crystal, space group, case, theory, volume [Å³ per atom], experimental value
carbon, "Fd-3m, cubic", at 12 GPa, DFT-r2SCAN, 6, "C (Fd-3m) at ambient pressure: volume = 5.67 Å³/atom (313 K, diffraction)"
AgCl, P63mc, -, DFT-PBEsol, 26, AgCl (Fm-3m): volume = 21.33 Å³/atom (diffraction)